DFT results

| crystal | space group | case | method | result | observed |
|---|---|---|---|---|---|
| zinc blende gallium nitride | - | at 3 GPa | PBE | a 4.524 Å; crystallographic density Dx 6.008 g/cc; avg. NN distance rNN 1.959 Å; average nearest-neighbor distance at the 4-coordinate Ga site 1.959 Å | GaN (zincblende, F-43m) at ambient pressure: a = 4.53 Å, density 6.095 g/cm³ |
| monoclinic ordered GeS0.125Se0.875 | Pm, #6 | biaxial ε∥ = +3%, (001) plane | rev-vdW-DF2 | a 9.006 Å; b 3.982 Å; lattice constant c 10.82 Å; crystallographic density Dx 4.989 g/cc; avg. NN distance rNN 2.561 Å; shortest bond length from Ge to its first coordination sphere 2.432 Å | - |
| hexagonal Co7Ge4 | P-6m2, #187 | biaxial ε∥ = +1%, (0001) plane | LDA | a 3.920 Å; lattice constant c 9.627 Å; crystallographic density Dx 9.111 g/cc; avg. NN distance rNN 2.309 Å; shortest bond length from Co to its first coordination sphere 2.263 Å; distance from cobalt to the furthest atom in its first coordination sphere 2.592 Å | - |
| SnSi4Ge5 | Cm | - | PBEsol | a 13.22 Å; b 3.994 Å; lattice constant c 9.776 Å; crystallographic density Dx 4.388 g/cc; avg. NN distance rNN 2.415 Å; angle between the a and c axes of the conventional cell 119.4 degrees | - |
| monoclinic MnCu2Ti2F14 | Cm, #8 | - | PBE+U | a 8.763 Å; b 6.218 Å; lattice constant c 9.569 Å; angle between the a and c axes of the conventional cell 95.70 degrees | - |
| pilsenite (Bi4Te3) | R-3m | - | PBE+D3(BJ) | a 4.446 Å; lattice constant c 41.52 Å; crystallographic density Dx 8.541 g/cc; avg. NN distance rNN 3.101 Å | a = 4.451, c = 41.888 Å (diffraction), density 8.45 g/cm³ (pilsenite) |
| orthorhombic Hf2ZrTiO8 | Cmmm, #65 | - | r2SCAN | a 6.749 Å; b 6.751 Å; lattice constant c 6.328 Å; crystallographic density Dx 7.188 g/cc; avg. NN distance rNN 2.021 Å | - |
| orthorhombic Ba2PdO3 | Immm, #71 | biaxial ε∥ = +1.5%, (001) plane | r2SCAN | a 3.902 Å; b 4.166 Å; lattice constant c 13.20 Å; crystallographic density Dx 6.642 g/cc; avg. NN distance rNN 2.249 Å; shortest bond length from Pd to its first coordination sphere 2.053 Å | Ba2PdO3 (Immm): a = 3.836, b = 4.08, c = 13.335 Å (powder X-ray diffraction, on the paper's own axes) |